Simulation summary

crystal & symmetry & measured & functional & remark & theoretical energy band gap [eV] \\
\hline
Ca3HfAs2F4 & P-3m1 & - & r2SCAN & - & 0.00 \\
O4Tl3V & P63 & - & DD-r2SCANH with spin-orbit coupling & - & 3.76 \\
Lu2S5Zr & C2/c & - & HSE06 & - & 2.24 \\
SrCo(SO4)2 & R-3 & - & r2SCAN+U & - & 3.87 \\
Cl5CsI2 & P-1 & - & HSE06 & - & 2.61 \\
Ir8Lu3MgSc4 & P4/mmm & - & r2SCAN & - & 0.00 \\
Bi2CoMnO6 & R3 & - & r2SCAN+U & - & 1.26 \\
AsInLiPZn & P3m1 & - & DD-r2SCANH with spin-orbit coupling & - & 1.10 \\
B4TbV & Pbam & - & r2SCAN & 4f levels left out & 0.00 \\
fergusonite NbO4Y & - & optical gap 4.4 eV (at an unstated temperature, from Tauc plots of transmittance, on a single crystal) & HSE06 & - & 5.24 \\
ClNa6O5P & F-43m & - & HSE06 & - & 4.08 \\
O4SiZn2-III & Pnma & O4SiZn2 (willemite, R-3): band gap 5.4 eV & r2SCAN & - & 3.38 \\
LiO6TaY2 & P21/c & - & HSE06 & - & 5.87 \\
B10C10Cu4I5LiN10 & P1 & - & r2SCAN+rVV10 & - & 0.66 \\
BeP2 & I-42d & - & HSE06 & - & 1.79 \\
GeK6NaO8V & P-1 & - & HSE06 & - & 4.68 \\
B2BeO6Si & Fdd2 & - & DD-r2SCANH & - & 10.50 \\
Pt15S18Sn14 & R3 & - & r2SCAN & - & 0.11 \\
Ga3BN2 & P21/c & - & HSE06 & - & 0.00 \\
Cd4As2Br3 & Pa-3 & - & HSE06 & - & 1.89 \\
CdSb2 & P21/c & - & r2SCAN+rVV10 & - & 0.35 \\
Zr2N2S & P-3m1 & Zr2N2S (P63/mmc): optical gap 2.9 eV (film, nanostructure, 99 nm, ellipsometry) & HSE06 & - & 1.43 \\
BaS4SbY & Pnma & - & HSEsol & - & 2.12 \\
HfSn2S4 & Pbam & - & r2SCAN+rVV10 & - & 1.26 \\